Simulation summary

Compound  Functional  V/N [Å3/atom]  measured
orthorhombic LiMnO<sub>2</sub>  r²SCAN+U  9  volume 9.23 Å³/atom (diffraction)